Computed values

DFT (PBEsol) predicts that Th3Al2 in #127 ((001) in-plane biaxial strain of +1.5%) (remark: without LO-TO splitting) has a highest phonon wavenumber at q = 0 (without LO–TO splitting) of 308 1/cm.
DFT (r2SCAN) predicts that ordered HgS0.25Se0.75 in #156 (same cell size and shape as Cd4SSe3) (remark: without LO-TO splitting) has a highest phonon wavenumber at q = 0 (without LO–TO splitting) of 253 1/cm.
DFT (PBE) predicts that Ba2ZrPbO6 in #123 (remark: without LO-TO splitting) has a highest phonon wavenumber at q = 0 (without LO–TO splitting) of 653 1/cm.
DFT (LDA) predicts that ThCu2 in #191 (remark: without LO-TO splitting) has a highest phonon wavenumber at q = 0 (without LO–TO splitting) of 203 1/cm.
DFT (r2SCAN) predicts that ZrGa3 in #221 (remark: without LO-TO splitting) has a highest phonon wavenumber at q = 0 (without LO–TO splitting) of 225 1/cm.
PET-OMat-S (machine-learned potential) predicts that Mg4CdCoO6 in #164 (remark: without LO-TO splitting) has a highest phonon wavenumber at q = 0 (without LO–TO splitting) of 632 1/cm.
PET-OMat-S (machine-learned potential) predicts that CsRbGe2Cl6 in P4/mmm (remark: without LO-TO splitting) has a highest phonon wavenumber at q = 0 (without LO–TO splitting) of 220 1/cm.
PET-OMat-S+D3(BJ) (machine-learned potential) predicts that SnPtS4 in #10 (pressurized to 1 GPa) (remark: without LO-TO splitting) has a highest phonon wavenumber at q = 0 (without LO–TO splitting) of 340 1/cm.
DFT (PBE) predicts that Ba2ZrSnO6 in Fm-3m (remark: without LO-TO splitting) has a highest phonon wavenumber at q = 0 (without LO–TO splitting) of 731 1/cm.
DFT (PBEsol) gives SnCSi14 in #111 (remark: without LO-TO splitting) a highest phonon wavenumber at q = 0 (without LO–TO splitting) of 616 1/cm.
DFT (PBE) predicts that C11b NbSi2 in I4/mmm (+1% biaxial strain in the (001) plane, other dimensions held) (remark: without LO-TO splitting) has a highest phonon wavenumber at q = 0 (without LO–TO splitting) of 330 1/cm.
MACE-MPA-0 (machine-learned potential) predicts that Sr3Nb2TiO9 in #164 (remark: without LO-TO splitting) has a highest phonon wavenumber at q = 0 (without LO–TO splitting) of 663 1/cm.
PBEsol+D3(BJ) predicts that Ga3AsSb2 in #119 (remark: without LO-TO splitting) has a highest phonon wavenumber at q = 0 (without LO–TO splitting) of 251 1/cm.
SevenNet-l3i5 (machine-learned potential) predicts that alpha-Si3N4 in P31c (remark: without LO-TO splitting) has a highest phonon wavenumber at q = 0 (without LO–TO splitting) of 1002 1/cm. Measurements on it find a highest zone-centre phonon of 1034 cm⁻¹ (powder, Raman spectroscopy at room temperature).
optB88-vdW predicts that 3R-molybdenum disulphide in #160 (remark: without LO-TO splitting) has a highest phonon wavenumber at q = 0 (without LO–TO splitting) of 447 1/cm. As measured, MoS2 (P63/mmc) has a highest zone-centre phonon of 470 cm⁻¹ (300 K, infrared reflectivity).
PET-OMat-S (machine-learned potential) predicts that Nb3Ru2Al3 in Pmm2 (remark: without LO-TO splitting) has a highest phonon wavenumber at q = 0 (without LO–TO splitting) of 336 1/cm.
PET-OMat-S+D3(BJ) (machine-learned potential) predicts that AlBNP in P-6m2 (-0.75% biaxial strain in the (0001) plane) (remark: without LO-TO splitting) has a highest phonon wavenumber at q = 0 (without LO–TO splitting) of 1062 1/cm.
DFT (PBEsol) gives Pd2GeSi in P4/mmm (remark: without LO-TO splitting) a highest phonon wavenumber at q = 0 (without LO–TO splitting) of 304 1/cm.
DFT (PBEsol) predicts that ordered In0.75Ga0.25 in #65 (remark: without LO-TO splitting) has a highest phonon wavenumber at q = 0 (without LO–TO splitting) of 127 1/cm.
DFT (r2SCAN) predicts that ordered ZnS0.5Se0.5 in #156 (remark: without LO-TO splitting) has a highest phonon wavenumber at q = 0 (without LO–TO splitting) of 305 1/cm.
PBE+D3(BJ) predicts that Ga4PN3 in #215 (remark: without LO-TO splitting) has a highest phonon wavenumber at q = 0 (without LO–TO splitting) of 554 1/cm.
PET-MAD-S 1.6 (machine-learned potential) predicts that ScP2S4Cl in #123 (remark: without LO-TO splitting) has a highest phonon wavenumber at q = 0 (without LO–TO splitting) of 327 1/cm.
DFT (LDA) predicts that ordered Si0.5Sn0.5 in #51 ((001) in-plane biaxial strain of -2.4%) (remark: without LO-TO splitting) has a highest phonon wavenumber at q = 0 (without LO–TO splitting) of 442 1/cm.
DFT (PBE) gives LuF3 (lutetium fluoride) in #164 (remark: without LO-TO splitting) a highest phonon wavenumber at q = 0 (without LO–TO splitting) of 440 1/cm. When LuF3 (Pnma) is measured, the highest zone-centre phonon is 528 cm⁻¹ (295 K, polarized Raman).
DFT (PBE) predicts that lonsdaleite germanium (uniaxially strained by +2% along [11-20]) (remark: without LO-TO splitting) has a highest phonon wavenumber at q = 0 (without LO–TO splitting) of 273 1/cm. As measured, unstrained Ge (4-layer polytype, P63/mmc) has a highest zone-centre phonon of 299 cm⁻¹ (powder, Raman).
MACE-MPA-0 (machine-learned potential) gives TaNbN in #8 (remark: without LO-TO splitting) a highest phonon wavenumber at q = 0 (without LO–TO splitting) of 585 1/cm.
PET-OMat-S (machine-learned potential) predicts that ordered Hf0.5Zr0.25Ti0.25N in #10 (remark: without LO-TO splitting) has a highest phonon wavenumber at q = 0 (without LO–TO splitting) of 562 1/cm.
PBE+D3(BJ) gives ordered TiNCl0.5Br0.5 in #25 ((001) in-plane biaxial strain of +1.5%) (remark: without LO-TO splitting) a highest phonon wavenumber at q = 0 (without LO–TO splitting) of 611 1/cm.
DFT (r2SCAN) gives B1 lithium chloride ((110) in-plane biaxial strain of +4.5%) (remark: without LO-TO splitting) a highest phonon wavenumber at q = 0 (without LO–TO splitting) of 172 1/cm. Measurements on LiCl (Fm-3m) find a highest zone-centre phonon of 201 cm⁻¹ (film, far-infrared transmission).
r2SCAN+rVV10 gives β-hafnium nitride bromide (remark: without LO-TO splitting) a highest phonon wavenumber at q = 0 (without LO–TO splitting) of 621 1/cm.
BLYP predicts that W2MoN3 in Amm2 (remark: without LO-TO splitting) has a highest phonon wavenumber at q = 0 (without LO–TO splitting) of 530 1/cm.
DFT (PBEsol) predicts that beta-mercury sulfide (remark: without LO-TO splitting) has a highest phonon wavenumber at q = 0 (without LO–TO splitting) of 171 1/cm. Experimentally, HgS (F-43m) has a highest zone-centre phonon of 177 cm⁻¹ (film, optical spectra).